BaAgBiTe3 (010) surface in P21/m, no. 11, 6.8 Å thick film by DFT (PBEsol) -> IP 4.40 eV
Ti10Sn7 in P-31m, (10-11) surface, 8.7 Å film by hybrid DFT (HSE06) -> DOS within ~0.2 eV of E_F 0.594 states/eV per atom
Mg2ZrTiO6 in R3, no. 146 by DFT (PBEsol) (remark: doubtful) -> hole conductivity effective mass (directional harmonic mean) 2.840 m0
Ni2AgCuIn8 in P422, (110) surface, 13.9 Å film by r²SCAN+rVV10 -> work function Φ 4.59 eV
Pd3CuSe6 in R3, Cl substituting for Se (site 1 of 2), 1 in 24 by r²SCAN+rVV10 -> DOS within ~0.4 eV of E_F 0.436 states/eV per atom
CoPtNi3 (110) surface in I4mm, no. 107, 3.6 Å thick film by hybrid DFT (HSE06) -> DOS within ~0.2 eV of E_F 0.264 states/eV per atom, electron spin polarization in an energy window around E_F -21.33 %, largest atomic spin magnetic moment 2.226 μB
BaMgAg in I4/mmm, no. 139, neutral Ba-site vacancy (V_Ba), supercell of 30 atoms by DFT (r2SCAN) -> average outward displacement of the defect's nearest neighbors 0.027 Å, maximum host-atom displacement 0.279 Å
Ca4Ti4O11 in Pm, no. 6, neutral Ti-site vacancy (V_Ti) (5-fold site), 38-atom supercell, referenced to the pure elements by PET-OMat-S (machine-learned potential) -> E_f 3.29 eV
Rh4Zn3Sb in I4/mmm, no. 139 by PET-OMAD-S (machine-learned potential) -> formation energy per atom -0.47 eV per atom
Ti8Si (100) surface in I4/mmm, no. 139, 4.3 Å thick film by hybrid DFT (HSE06) -> DOS within ~0.2 eV of E_F 0.690 states/eV per atom
HfTiV2Se8, sheet by BEEF-vdW (remark: doubtful) -> work function Φ 5.51 eV
CuIn2Sb2 in P21/c, (001) surface, 8.4 Å film by hybrid DFT (HSE06) (remark: doubtful: it includes the strain energy of another functional's geometry) -> surface energy 0.33 J/m^2
BaScB2O6 in R-3, no. 148, substitutional Si on the B site (Si_B), substituted fraction x = 1/8 by r²SCAN+D3(BJ)-ATM -> ΔE_sub -1.62 eV
Ti5Ru6As (001) surface in Immm, no. 71, 19.3 Å thick film by DFT (r2SCAN) -> work function Φ 4.63 eV
TiMo2Al (110) surface in F-43m, no. 216, 4.4 Å thick film by DFT (r2SCAN) -> surface energy 2.26 J/m^2
Cu3Ag3Sn2Sb2 in Pm, no. 6 by DFT (PBEsol) -> volumetric mass density 8.726 g/cc, average nearest-neighbour interatomic distance 2.661 Å, unit-cell parameter a 5.382 Å, b 4.240 Å, interaxial angle β in the conventional cell 99.02 deg, average distance between Ag and its 10 nearest neighbours 2.870 Å
Ba4Bi2O in I4mm, (100) surface, 5.2 Å film by DFT (r2SCAN) (remark: doubtful: the cells may differ in a second way, such as a distortion that only some of them made, so their differences needn't come from the stated change) -> calculated direct gap E_g,dir 0.819 eV
Ba4PBiO in I4mm, no. 107, neutral P-site vacancy (V_P), supercell of 35 atoms by hybrid DFT (HSE06) -> calculated largest eigenvalue gap in the neighborhood of the Fermi level 0.314 eV, net μ_spin per cell 1 μB, largest atomic spin magnetic moment 0.013 μB
CaMg5Sn6 in C2/m, no. 12 by DFT (r2SCAN) -> formation energy per atom -0.18 eV per atom
Sc2RuZn2 in I4/mmm, (101) surface, 6.3 Å film by hybrid DFT (HSE06) (remark: doubtful: it includes the strain energy of another functional's geometry) -> surface energy 1.76 J/m^2
In6AlPAs6 in Imm2, no. 44, neutral In-site vacancy (V_In) (site 1 of 3), supercell of 28 atoms by DFT (r2SCAN) -> net μ_spin per cell 0.926 μB, largest atomic spin magnetic moment 0.445 μB
Ti2Ag5 in I4/mmm by EAM (force field) (remark: without LO-TO splitting) -> top zone-centre optical mode 257 cm^-1
Nb5W3 (110) surface in P4/mmm, no. 123, 11.4 Å thick film by DFT (r2SCAN) -> surface energy 2.67 J/m^2
Ca2Pd4InSn in P-3m1, (10-10) surface, 3.9 Å film by DFT (r2SCAN) -> average nearest-neighbour interatomic distance 2.700 Å, separation of the film's two opposite outermost atomic planes 2.673 Å, shortest interatomic distance d_min 2.671 Å
distorted perovskite CaHfS3 (100) surface, 7.0 Å thick film by DFT (r2SCAN) -> IP 6.17 eV
HfTaC2 in R-3m, no. 166, substitutional Ti on the Ta site (Ti_Ta), substituted fraction x = 1/7 by PET-OMAD-S (machine-learned potential) -> ΔE_sub -0.44 eV
GaAlBN3 in P21, no. 4, substitutional Si on the B site (Si_B), substituted fraction x = 1/6 by DFT (r2SCAN) -> unit-cell parameter a 5.145 Å, b 4.807 Å, unit-cell edge length c 5.167 Å, average distance from the dopant site to its 4 nearest neighbors 1.752 Å, volume change per atom 3.089 %
Sn2SSe2Te (110) surface in Imm2, no. 44, 10.9 Å thick film by MACE-MPA-0 (machine-learned potential) -> surface energy 0.20 J/m^2
InAl3P3Sb in Pmm2, no. 25, substitutional Pb on the In site (Pb_In), substituted fraction x = 1/4 by DFT (r2SCAN) -> calculated largest eigenvalue gap in the neighborhood of the Fermi level 0.402 eV, calculated E_gap (HOMO-LUMO) 0.000 eV
TiS2 in I41/amd, no. 141, substitutional Te on the Ti site (Te_Ti), substituted fraction x = 1/8 by hybrid DFT (HSE06) -> calculated largest eigenvalue gap in the neighborhood of the Fermi level 0.428 eV, calculated E_gap (HOMO-LUMO) 0.428 eV; vs measured: TiS2 (P-3m1): band gap 0.3 eV (give or take 0.1, an indirect gap, at an unstated temperature, by angle-resolved photoemission, on a nearly stoichiometric sample)
Ca3Zn4 (010) surface in Immm, no. 71, 4.4 Å thick film by DFT (r2SCAN) -> DOS within ~0.2 eV of E_F 0.674 states/eV per atom
Mg2Pb6Te5SSe2 in P1, no. 1 by hybrid DFT (HSE06) -> calculated energy band gap 1.09 eV